First-principles data

UMnSr₂O₆ in R-3 was studied in r2SCAN+U, where its magnetic moment equals 0.50 μB per atom.

CdMgP₈ in P-1 was studied in r2SCAN, where its volume equals 20.2 Å³ per atom.

Within HSE06, VCsF₄ in P4/mmm is found to have a calculated least direct gap of 3.63 eV and a density of 4.15 g/cm³.

Measurements on YLiO2 (phase not stated) find a density of 4.12 g/cm³. Within r2SCAN+rVV10, tetragonal YLiO₂ is found to have a density of 4.21 g/cm³, an energy above competing phases of 34 meV/atom and a cohesive energy of 6.10 eV/atom.

Within HSE06, with the vacuum from r2SCAN, the (11-1) surface of LaCuS2 in P21/c (against: water) is found to have an ionisation energy by HSE06 of 5.48 eV and an electron affinity by HSE06 of 3.24 eV.

Within r2SCAN, OsK₂O₂Cl₄ in I4/mmm is found to have a formation energy of -1.48 eV per atom.

Sn₂Ni₂Mg₁₃ in Immm was studied in r2SCAN, where its density equals 3.13 g/cm³, its cohesive energy equals 2.31 eV/atom and its states at Fermi level equals 0.379 per eV per atom.

Within PBE, Ni₃CoLaB₄ in Pc (no spin) is found to have a density of 6.99 g/cm³, a cohesive energy of 5.78 eV/atom and a states at Fermi level of 0.56 per eV per atom.

Within r2SCAN, BaFeO₄B in P-6 is found to have a density of 4.83 g/cm³ and a cohesive energy of 5.96 eV/atom.

BaTeCl₆ in P6₃/m was studied in HSE06, where its calculated least direct gap equals 3.55 eV.

Experimentally, CoSO4·H2O (C2/c) has a formation enthalpy of -1199 kJ/mol for CoH2SO5 (298.15 K, compiled experimental value). Within r2SCAN, CoSO4·H2O in C2/c is found to have a formation energy of -1.32 eV per atom.

CuCrO(PO4) in C2/c was studied in r2SCAN+U, where its density equals 4.47 g/cm³ and its energy above competing phases equals 11 meV/atom.

Within r2SCAN, Ti₂MgN in P6₃/mmc is found to have a magnetic moment of 0.00 μB per atom.

Within r2SCAN+U, V₃Mn₂O₈ in R-3 is found to have a magnetic moment of 0.00 μB per atom.

Experimentally, GaSe (phase not stated) has a band gap of 2.0 eV (approximate value). Within HSE06+D3, gallium selenide (GaSe) in C2/m is found to have a calculated band gap of 2.08 eV.

SnGa₄Te₄Se in R3m was studied in r2SCAN+rVV10, where its calculated band gap equals 0.50 eV.

In the lab, Ge2ON2 (Cmc21) shows a volume of 13.68 Å³/atom (diffraction). Within r2SCAN, Ge₂ON₂ in Cmc2₁ is found to have a volume of 13.8 Å³ per atom.

Within r2SCAN+U, FeBiLaKO₆ in C2/c is found to have a calculated least direct gap of 0.98 eV.

Within r2SCAN, Pd5InP in P4/mmm is found to have a density of 10.37 g/cm³, an energy above competing phases of -69 meV/atom, a cohesive energy of 4.36 eV/atom and a states at Fermi level of 0.15 per eV per atom.

Al₅Ga₂Ni₆ in P4/mmm was studied in r2SCAN, where its formation energy equals -0.58 eV per atom.

Within r2SCAN, CrCo₂Te₄ in C2/m is found to have a largest atomic moment of 3.31 μB, a magnetisation of 0.33 T, a size of the spin polarisation at Fermi level of 60 % and a lead of parallel spins over the best other order of 12 meV per magnetic atom.

Within PBE, Sr3Ir4Sn4 in I-43m is found to have a magnetic moment of 0.00 μB per atom.

As measured, TlAgTe (Pnma) has a volume of 27.44 Å³/atom (diffraction). TlAgTe in P21/m was studied in r2SCAN+rVV10, where its volume equals 27.6 Å³ per atom.

Within r2SCAN+rVV10, Tl₂LiCl₃ in Cmcm is found to have a density of 5.58 g/cm³, an energy above competing phases of 19 meV/atom and a cohesive energy of 3.21 eV/atom.

CoKO₂ in I-42d (pH: 7) was studied in a Pourbaix diagram (r2SCAN+U, with tabulated energies of ions and oxides), where its driving force to decompose in water at pH 7 and 1.23 V equals 0.40 eV per atom, its share of its atoms other than O and H that dissolve or leave as gas at pH 7 and 1.23 V equals 50 % and its volume of the solids with oxygen that it turns into at pH 7 and 1.23 V, over its own equals 0.5.

calcium magnesium oxide (CaMgO₂) in R-3m was studied in r2SCAN+rVV10, where its magnetic moment equals 0.00 μB per atom.

Within HSE06, thallium hexafluoroantimonate (TlSbF₆) in C2 is found to have a calculated band gap of 5.47 eV.

RhLi₃Ge in R3m was studied in PBEsol, where its formation energy equals -0.41 eV per atom.

Within HSE06+D3, BeCN₂ in R3m is found to have a calculated least direct gap of 6.18 eV and a density of 2.31 g/cm³.

Ir₄NiGd in Cmmm was studied in r2SCAN, where its density equals 16.58 g/cm³, its energy above competing phases equals 41 meV/atom, its cohesive energy equals 6.57 eV/atom and its states at Fermi level equals 0.96 per eV per atom.

Ti₃Fe₅O₁₂ in P1 (transition: Curie) was studied in r2SCAN+U fit to orders, Monte Carlo, where its Curie temperature by the fit to orders equals 270 K.

CuNiF6 in R-3 was studied in r2SCAN+U, where its density equals 4.37 g/cm³.